Computed values

Formula, Symmetry, Case, Method, Remark, Result, experimental value
ilmenite-type CaSnO3, -, "calcium-site hafnium (Hf_Ca), 1 of 6 replaced", B1WC, doubtful, calculated widest gap near the Fermi level 1.516 eV, "undoped CaSnO3 (R-3): band gap 4.4 eV (powder, optical absorption)"
LaLuSc2O6, "Imm2, #44", "scandium-site yttrium (Y_Sc), 1 of 6 replaced", DD-r²SCANH, -, calculated widest gap near the Fermi level 6.317 eV; calculated gap between filled and empty levels 6.317 eV, -